Within r2SCAN+rVV10, C10H12N2O8S2 in P-1 (at 1.5 GPa) (remark: doubtful: the cell isn't fully relaxed) is found to have a volume of 9 Å³ per atom. Experiment gives C10H12N2O8S2 (P-1) at ambient pressure a volume of 10.53 Å³/atom (diffraction).
Within SevenNet-0 (machine-learned potential), WMo3N4 in C2/m is found to have a volume of 10 Å³ per atom.
Within PET-OMAD-S (machine-learned potential), Ga7P2Bi4Sb in R3m is found to have a volume of 28 Å³ per atom.
Ni2PdSn4 in R-3m was studied in GGA-PBEsol, where its volume equals 19 Å³ per atom.
Within r²SCAN, GaAlB2As4 in Imm2 is found to have a volume of 18 Å³ per atom.
Within SOGGA, Ta2SnSe4 in Imm2 is found to have a volume of 22 Å³ per atom.
Within EAM (force field), Pd2Cu2Ag3 in Cm (+2% biaxial strain in the (010) plane) is found to have a volume of 15 Å³ per atom.
Within r²SCAN, GaNi3 in I4/mmm is found to have a volume of 11 Å³ per atom.
Fe2Mn4Ni3Pt in P4mm was studied in r²SCAN (remark: doubtful: it relaxed to a cell whose proportions differ from the given one's by over 8%), where its volume equals 13 Å³ per atom.
Within GGA-PBEsol, Ba2CuO2F2 in I4/mmm (at 4 GPa) is found to have a volume of 15 Å³ per atom.
Within MACE-MPA-0 (machine-learned potential), Sc5RhPd4 in P4/mmm (+1% biaxial strain in the (100) plane) is found to have a volume of 18 Å³ per atom.
Within SevenNet-0 (machine-learned potential), Fe2O6PbZr in R32 is found to have a volume of 12 Å³ per atom.
Within HSE06+D3, mercury(II) oxide (HgO) in P3221 (-1% uniaxial strain along [11-20]) is found to have a volume of 17 Å³ per atom. In the lab, unstrained HgO (Imm2) shows a volume of 16.13 Å³/atom (diffraction).
Within rev-vdW-DF2, Br2IV in Ama2 (spins parallel) is found to have a volume of 30 Å³ per atom.
Within OFR2, Al5Co2Ru3 in R-3m (at 3 GPa) is found to have a volume of 12 Å³ per atom.
Within GGA-PBEsol, Ag2SSnTe3Zn in Cm (+2% biaxial strain in the (001) plane) is found to have a volume of 29 Å³ per atom.
C13H11Br2N2Sb in Cm (at 4 GPa) was studied in r²SCAN, where its volume equals 10 Å³ per atom. When C13H11Br2N2Sb (Cm) at ambient pressure is measured, the volume is 12.23 Å³/atom (120 K, diffraction).
Cl6Cs2Th in Fm-3m was studied in MACE-MPA-0 (machine-learned potential), where its volume equals 39 Å³ per atom. Experiment gives Cl6Cs2Th (P-3m1) a volume of 33.68 Å³/atom (diffraction).
Within HSE, CHfN3Zr3 in P4/mmm is found to have a volume of 12 Å³ per atom.
AlCTa2 MAX phase was studied in PET-MAD-S 1.6 (machine-learned potential), where its volume equals 14 Å³ per atom.
C4Si3Ti in Amm2 was studied in r²SCAN, where its volume equals 11 Å³ per atom.
Hf4S3Se5 in Pm (Pm order with 33% unlike pairs) was studied in HSE06+D3, where its volume equals 25 Å³ per atom.
AuGaSSe in P3m1 was studied in r2SCAN+D3(BJ), where its volume equals 22 Å³ per atom.
Within CHGNet 0.3.0 (machine-learned potential), Fe6GaTl in P4/mmm (+1.5% biaxial strain in the (001) plane) (remark: doubtful: it relaxed to a cell whose proportions differ from the given one's by over 8%) is found to have a volume of 13 Å³ per atom.